monoclinic In2AsSb (space group C2/m) / r2SCAN / volume per atom 26 Å3/atom
orthorhombic Co4AlIn2Ge (space group Pmmm), (001) plane strained biaxially by +1.5% / r2SCAN / volume per atom 14 Å3/atom
rhombohedral Zr2FeAl3 (space group R-3m) / r2SCAN / volume per atom 17 Å3/atom
tetragonal Ag2Cu2TiTe4 (space group I-42m), (001) plane strained biaxially by +1.5% / r2SCAN / volume per atom 27 Å3/atom
tetragonal La4Pd2Zn2BC (space group I4/mmm), under uniaxial strain of +1.2% in the [100] direction / r2SCAN+SOC / volume per atom 23 Å3/atom
L12 Ni3In / HSE06 / volume per atom 13 Å3/atom
tetragonal Co2PtNi (space group I4/mmm), (100) plane strained biaxially by -2% / PET-OMat-S (machine-learned potential) / volume per atom 12 Å3/atom
trigonal SnSi5 (space group P3m1), (0001) plane strained biaxially by +3% / r2SCAN / volume per atom 23 Å3/atom
CsNaH2 (space group R3m) / SCAN / volume per atom 22 Å3/atom
monoclinic Y4SeS3Te2 (space group C2) / SevenNet-l3i5 (machine-learned potential) / volume per atom 31 Å3/atom
Hf4LiCu (space group Cmmm) / r2SCAN / volume per atom 19 Å3/atom
orthorhombic Ta5Sn (space group Cmmm) / r2SCAN / volume per atom 18 Å3/atom
1T-niobium diselenide, under uniaxial strain of -0.75% in the [1-100] direction / optPBE-vdW / volume per atom 23 Å3/atom [measured: unstrained NbSe2 (P-6m2): volume 21.56 Å³/atom (diffraction)]
orthorhombic silicon disulfide (space group Pna21), (001) plane strained biaxially by +1.5% / SCAN+rVV10 / volume per atom 22 Å3/atom [measured: unstrained SiS2 (I-42d): volume 21.34 Å³/atom (diffraction)]
orthorhombic In3GaP3As (space group Amm2), (001) plane strained biaxially by +2% / r2SCAN / volume per atom 25 Å3/atom
tetragonal aluminum antimonide (space group P42/mnm), under uniaxial strain of -0.5% in the [110] direction / HSE06 / volume per atom 31 Å3/atom [measured: unstrained AlSb (F-43m): volume 28.86 Å³/atom (diffraction)]
RhCu2Ga (space group P4/mmm) / r2SCAN / volume per atom 13 Å3/atom
rhombohedral CaPdAgZn (space group R3m) / WC / volume per atom 20 Å3/atom
K2ZrTaO6 (space group Fm-3m) / SCAN+rVV10 / volume per atom 14 Å3/atom
cubic TiZrMo4 (space group F-43m) / MS2 / volume per atom 17 Å3/atom
rhombohedral HgSc4As4Se (space group R3m), under uniaxial strain of -3% in the [11-20] direction / r2SCAN / volume per atom 28 Å3/atom
orthorhombic Cd5S2Se2Te (space group Imm2) / Stillinger-Weber (force field) / volume per atom 28 Å3/atom
monoclinic Al2Se5 (space group C2/m), under uniaxial strain of -2% in the [010] direction / SevenNet-0+D3(BJ) (machine-learned potential) / volume per atom 25 Å3/atom
monoclinic Zn5Se3STe (space group Cm), (001) plane strained biaxially by -1% / PBEsol / volume per atom 22 Å3/atom